DFT results

tetragonal strontium orthostannate (Sr₂SnO₄) (P4₂/ncm), Ir substitutional on Sr, sublattice concentration 1/8 by HSE06 (remark: doubtful) => calculated widest gap near the Fermi level 1.855 eV; vs expt.: undoped Sr2SnO4 (Cmce): optical gap = 4.6 eV (roughly, at an unstated temperature, by optical absorption)
orthorhombic Pt₃B (P222₁), N substitutional on B, sublattice concentration 1/8 by r²SCAN+SOC => density of states within about 0.4 eV of the Fermi level 0.467 states/eV per atom
rhombohedral NbCu₃Se₃Te (R3m), S substitutional on Te, sublattice concentration 1/4 by HSE06 => calculated widest gap near the Fermi level 1.952 eV, calculated gap between filled and empty levels 1.952 eV
Hf3TiVN5 (R3m), neutral Hf vacancy (site 2 of 3), 40-atom cell, from the pure elements by r2SCAN (remark: doubtful) => defect formation energy 0.99 eV
epsilon-molybdenum(VI) oxide, Pd substitutional on Mo, sublattice concentration 1/8 by HSE12s => calculated widest gap near the Fermi level 2.834 eV, calculated gap between filled and empty levels 2.834 eV, net spin moment of the cell 2 μB, largest spin moment on one atom 0.910 μB; vs expt.: undoped MoO3 (Pnma): band gap = 2.8 eV (powder, diffuse reflectance)
trigonal Mo₃ZrS₅Te₃ (P3m1), neutral interstitial S, 36-site supercell by LDA => density of states within about 0.4 eV of the Fermi level 0.277 states/eV per atom, largest spin moment on one atom 0.000 μB
HgZnS2 (Pna21) by PET-OMAD-S (machine-learned potential) (remark: without LO-TO splitting) => top optical phonon 320 cm-1
orthorhombic AlZn₃Ag₄Ca₂ (C222), Cd substitutional on Zn (8-fold site), sublattice concentration 1/9 by HSE06 (remark: doubtful) => density of states within about 0.4 eV of the Fermi level 0.343 states/eV per atom
hexagonal Ti₆BP₂ (P6̄2m) by r2SCAN => calculated band gap 0.00 eV
orthorhombic cadmium telluride (CdTe) (Pnma), (010) facet, 9.5 Å thick film by PBEsol+D3(BJ) => ionization energy 5.05 eV; vs expt.: CdTe (F-43m): ionisation energy = 5.7 eV
In2AlPAs2 (I-4m2), neutral In vacancy, 30-atom cell, from the pure elements by PET-OMAD-S (machine-learned potential) => defect formation energy 3.62 eV
hexagonal Co₆Ir (P6̄m2) by PET-OMat-S (machine-learned potential) => energy of formation 0.04 eV/atom
tetragonal AgNiTi (I4mm) by r²SCAN+rVV10 => density of states within about 0.4 eV of the Fermi level 0.434 states/eV per atom
monoclinic Al₈N₇P (Cm), Si substitutional on N (site 1 of 7), sublattice concentration 1/14 by PBEsol (remark: doubtful: the moment doesn't fit the electron count, so bands are partly filled on this k-mesh) => calculated widest gap near the Fermi level 0.400 eV, calculated gap between filled and empty levels 0.000 eV
monoclinic Hg₃Cd₃MgS₇ (Cm), Au substitutional on Hg (site 3 of 3), Au doping level: 16.7% by r2SCAN => lattice constant a 18.09 Å, lattice constant b 4.120 Å, lattice constant c 10.11 Å, mean distance from the doped site to its 4 nearest neighbours 2.535 Å, change in volume per atom -1.219 %
BaMg2P2 (I4/mmm), Te substituting for P, 1 in 18 by PET-OMat-S (machine-learned potential) => substitution energy -0.03 eV
Ti5Al (Cmmm) by r2SCAN => volume 16.8 Å³/atom
tetragonal Ga₄InPt₃Ca₂ (P4̄m2), neutral Pt-site vacancy (8-fold site), 30-site supercell by SCAN+rVV10 => density of states within about 0.4 eV of the Fermi level 0.434 states/eV per atom
tetragonal ordered Hf₀.₅Ti₀.₅NiCuIn (P4̄m2), Tl substitutional on In (site 1 of 2), sublattice concentration 1/8 by HSE06 => substitution energy 0.80 eV
monoclinic ordered In₀.₄Ga₀.₄Al₀.₂As₀.₆Sb₀.₄ (Cm) by PBEsol => energy of mixing from Ga4AlAs3Sb2 and In4AlAs3Sb2 in the R3m structure 6.521 meV/atom
orthorhombic ordered Zr₀.₅Ti₀.₅Ge₀.₅Si₁.₅ (C222₁) by vdW-DF3-opt2 => density of states within about 0.4 eV of the Fermi level 0.391 states/eV per atom
YScAgCu, (110) film, about 10 Å thick by HSE06 => calculated band gap 0.00 eV
hexagonal Zn₆Pt₄La (P6̄m2), neutral Zn-site vacancy (12-fold site), 33-atom host supercell, chemical potentials taken from the elemental phases by r²SCAN+SOC (remark: doubtful: it includes the strain energy of another functional's geometry) => defect formation energy 1.68 eV
orthorhombic Sn₇Ge₂Si₅ (Imm2), Bi substitutional on Sn (site 6 of 7), sublattice concentration 1/14 by PBEsol (remark: doubtful: it relaxed to a cell whose proportions differ from the given one's by over 8%) => density of states within about 0.4 eV of the Fermi level 0.221 states/eV per atom
calcium metagermanate perovskite (Pnma), Sc substitutional on Ca, sublattice concentration 1/8 by r²SCAN+D3(BJ)+SOC => substitution energy 0.52 eV
rhombohedral ordered Si₀.₅Ge₀.₅ (R3), neutral Si-site vacancy (next to 2 Ge and 2 Si), 32-atom cell, Si-rich growth conditions by r2SCAN => defect formation energy 1.69 eV
orthorhombic AgLiCs₂Br₂Cl₂ (Pmm2) by r²SCAN+D3(BJ) (remark: doubtful: the cell and its end members may not have kept one structure) => energy of mixing from Cs2LiAgBr4 and Cs2LiAgCl4 in the P4mm structure 10.13 meV/atom
rhombohedral Cu₂NiCo (R3m), (112̄0) facet, 7.4 Å thick film by LDA => net moment 0.55 μB/atom
Cd2Zn2SeTe3 (P3m1), Sb substituting for Te (site 2 of 3), 1 in 12 by HSEsol => calculated widest gap near the Fermi level 0.426 eV, calculated gap between filled and empty levels 0.000 eV
CaYNi2As2 (P63/mmc) by PBEsol => density of states within about 0.4 eV of the Fermi level 0.557 states/eV per atom
orthorhombic BVO by r2SCAN => volume 13.3 Å³/atom; vs expt.: volume = 13.51 Å³/atom (diffraction)
orthorhombic ordered Sn₀.₁₂₅Ge₀.₇₅Si₀.₁₂₅ (Amm2), neutral antisite Ge on the Si sublattice, 32-atom host supercell, chemical potentials taken from the elemental phases by PBEsol => defect formation energy -0.08 eV